First-principles data

Q: What does GW (G0W0@PBE) give for HfTiO₄ [I4̄m2] (under an applied pressure of 10 GPa)?
A: The calculated min. direct gap is 4.470 eV.

Q: What does GGA-PBEsol give for AlIn₃PSb₃ [R3m]?
A: The calculated min. direct gap is 0.235 eV.

Task: estimate the HSE06 result for NaLi₂Bi₃S₆ [C2/m].
Answer: calculated min. direct gap 2.096 eV

Q: What does HSE06@PBE give for BaSrHf₂O₆ [P4/mmm]?
A: The calculated min. direct gap is 5.694 eV.

Q: What does HSE06@PBE give for LaNbO4 [Cmmm] (on the lattice of YNbO4)?
A: The calculated min. direct gap is 4.506 eV.
As measured, LaNbO4 (C2/c) has an optical gap of 4.35 eV (from a fit that allows for excitons, at an unstated temperature, by diffuse reflectance, on a powder).

Task: estimate the GLLB-SC result for WZ InP (+2.4% uniaxial deformation along [0001]).
Answer: calculated min. direct gap 1.288 eV
When InP (P63mc) is measured, the band gap is 1.42 eV (nanostructure, 300 K, photoluminescence).

Task: estimate the LDA result for Mo2SSe3 [Imm2] (+2% biaxial strain in the (010) plane, other dimensions held).
Answer: calculated min. direct gap 1.016 eV

Task: estimate the GGA-PBEsol result for LiNbO₃ [C2/m] (-0.5% uniaxial deformation along [010]).
Answer: calculated min. direct gap 3.746 eV
Experimentally, unstrained LiNbO3 (R3c) has a smallest direct gap of 4.12 eV (optical absorption).

Q: What does HSE06 give for orthorhombic tridymite (SiO₂) [C222₁] (-0.8% uniaxial deformation along [100])?
A: The calculated min. direct gap is 7.358 eV.
Experiment gives unstrained SiO2 (P42/mnm) an optical gap of 8.75 eV (single crystal, 290 K, optical absorption threshold).

Q: What does LDA give for Cs2NaLaCl6 [P4/mmm] (at 6 GPa)?
A: The calculated min. direct gap is 3.527 eV.

Q: What does HSE06@PBE give for BaSnGe₃O₉ [P6̄c2]?
A: The calculated min. direct gap is 4.924 eV.

Q: What does r²SCAN give for Ag₃Bi₂SbSe₆ [P3̄m1] (remark: doubtful)?
A: The calculated min. direct gap is 0.736 eV.

Q: What does HSE06@PBE give for Hf₂ZrS₆ [C2/m] (+1% (001) biaxial strain, out-of-plane dimension fixed)?
A: The calculated min. direct gap is 1.976 eV.

Q: What does GGA-PBEsol give for Ba2PbSnO6 [Cmmm] (on the lattice of Ba2TiSnO6) (remark: doubtful: the gap is so narrow that the bands may be crossed or inverted)?
A: The calculated min. direct gap is 1.012 eV.

Task: estimate the HSE06@PBE result for ZrO2 [Pca21] (+2% biaxial strain in the (001) plane).
Answer: calculated min. direct gap 6.066 eV
As measured, unstrained ZrO2 (monoclinic, P21/c) has a smallest direct gap of 5.3 eV (electron energy loss spectroscopy).

Q: What does GGA-PBE give for ZnBi₂SnO₆ [Cm]?
A: The calculated min. direct gap is 2.894 eV.

Q: What does GGA-PBEsol give for wurtzite MgO [P63mc] (-1.6% uniaxial strain along [1-100])?
A: The calculated min. direct gap is 3.442 eV.
As measured, unstrained MgO (Fm-3m) has a band gap of 7.8 eV (direct).

Q: What does GGA-PBE give for CSiO4 [Imm2] (at 7.5 GPa)?
A: The calculated min. direct gap is 5.449 eV.

Q: What does SCAN give for anatase TiO2 [I41/amd] (+2% uniaxial strain along [110])?
A: The calculated min. direct gap is 2.806 eV.
Measurements on unstrained TiO2 (anatase, I41/amd) find a smallest direct gap of 3.98 eV (experiment quoted from earlier work).

Task: estimate the HSE06 result for Ba₂ZrPbO₆ [Fm3̄m] (in the unit cell of Ba₂ZrTiO₆).
Answer: calculated min. direct gap 4.770 eV

Task: estimate the GW (G0W0@PBE) result for WMoS4 [Pm] (-1% biaxial strain in the (001) plane).
Answer: calculated min. direct gap 1.952 eV
Measurements on unstrained Mo0.5W0.5S2 (alloy, 2H, P63/mmc) find a smallest direct gap of 1.94 eV (80 K, reflectance spectroscopy).

Q: What does PBE0 give for LaScSi₂O₇ [C2] (under an applied pressure of 16 GPa)?
A: The calculated min. direct gap is 7.833 eV.

Q: What does GW (G0W0@PBE) give for In2GaAlO6 [P-6m2] (+1% biaxial strain in the (0001) plane)?
A: The calculated min. direct gap is 3.239 eV.

Task: estimate the HSE06@PBE result for Cs₂FCl [R3̄m].
Answer: calculated min. direct gap 6.343 eV